At the r²SCAN level, Au$_8$In (No. 139) shows a mean atomic volume of 17.9 Å³ per atom.

According to r²SCAN, TaRu (P4/mmm) (at 12 GPa) has a mean atomic volume of 15.2 Å³ per atom. When TaRu (P4/mmm) at ambient pressure is measured, the volume is 15.79 Å³/atom (diffraction).